DFT results

In experiments on Y (P63/mmc), the volume is 33.01 Å³/atom (diffraction). With revPBE, we obtain for hcp Y (P6$_{3}$/mmc) a V/N of 33.8 Å³ per atom.
With PET-OMat-S (machine-learned potential), we obtain for Zr$_{4}$Al$_{2}$CN (P$\bar{3}$m1) a V/N of 17.0 Å³ per atom.
Calculations on ordered Na$_{1.5}$Li$_{0.5}$ZnS$_{2}$ (Imm2) (at a pressure of 10 GPa) with LDA yield a V/N of 15.6 Å³ per atom.
With PBE, we obtain for ordered In$_{0.5}$Ga$_{0.5}$AlSe$_{3}$ (R3) a V/N of 22.8 Å³ per atom.
When IrSn2 (Fm-3m) at ambient pressure is measured, the volume is 21.22 Å³/atom (diffraction). Calculations on IrSn$_{2}$ (Fm$\bar{3}$m) (at a pressure of 2 GPa) with optB88-vdW yield a V/N of 21.9 Å³ per atom.
Calculations on WMoCo$_{3}$Ru$_{3}$ (P$\bar{6}$m2) (at a pressure of 10 GPa) with PET-OMAD-S (machine-learned potential) yield a V/N of 12.2 Å³ per atom.
With PBE, we obtain for La2FeAlO6 (P4/mmm) (at 20 GPa) a V/N of 10.3 Å³ per atom.
With r2SCAN+D3(BJ), we obtain for wolframite-type ScTaO4 (P2/c) a V/N of 11.6 Å³ per atom.
In the lab, BiSbO4 (C2/c) shows a volume of 12.86 Å³/atom (293 K, diffraction). Calculations on kyawthuite (BiSbO$_{4}$) (C2/c) with PET-OMat-S (machine-learned potential) yield a V/N of 13.8 Å³ per atom.
With PBEsol, we obtain for InAu$_{3}$S$_{2}$ (Pmma) a V/N of 26.5 Å³ per atom.
With revTPSS, we obtain for ordered CdS$_{0.5}$Se$_{0.5}$ (P3m1) (under uniaxial strain of +2% in the [0001] direction) a V/N of 27.6 Å³ per atom.
When Ir (Fm-3m) is measured, the volume is 14.15 Å³/atom (diffraction). With PBEsol, we obtain for face-centered cubic Ir a V/N of 14.1 Å³ per atom.
In experiments on YZn (Pm-3m), the volume is 22.56 Å³/atom (diffraction). Calculations on CsCl-type YZn with PBE yield a V/N of 23.0 Å³ per atom.
Calculations on Cu$_{4}$OS (P$\bar{4}$3m) with PBEsol yield a V/N of 15.6 Å³ per atom.
Calculations on PtNi$_{7}$Ge$_{7}$Si (Cm) with PBEsol yield a V/N of 13.4 Å³ per atom.
Calculations on HfZrGe2O8 (Pmmm) with PBE yield a V/N of 11.5 Å³ per atom.
Calculations on Zn$_{2}$PbSn (Pm) (biaxially strained by -1% in the (001) plane) with PBE yield a V/N of 22.7 Å³ per atom.
Experimentally, unstrained CoSi2 (Fm-3m) has a volume of 12.87 Å³/atom (diffraction). Calculations on fluorite-type CoSi$_{2}$ (biaxially strained by -1.6% in the (110) plane) with PET-MAD-S 1.6 (machine-learned potential) yield a V/N of 12.2 Å³ per atom.
Calculations on ordered Cd$_{0.2}$Hg$_{0.8}$Se (Imm2) with Stillinger-Weber (force field) yield a V/N of 28.1 Å³ per atom.
With SevenNet-0 (machine-learned potential), we obtain for Ba$_{3}$ZrOsO$_{7}$ (I4mm) a V/N of 15.9 Å³ per atom.
Measurements on unstrained NiTiO3 (R-3) find a volume of 10.11 Å³/atom (diffraction). With rigid-ion Morse (force field), we obtain for ilmenite-type NiTiO$_{3}$ (under uniaxial strain of +2.4% in the [1$\bar{1}$00] direction) a V/N of 10.5 Å³ per atom.
With PBE+U, we obtain for AgNiGaF$_{6}$ (P$\bar{3}$1c) a V/N of 12.7 Å³ per atom.
With r2SCAN, we obtain for CdMnSe$_{2}$ (Pm) a V/N of 27.0 Å³ per atom.
Calculations on Ge$_{2}$OF$_{5}$ (C2/m) with PBE yield a V/N of 12.2 Å³ per atom.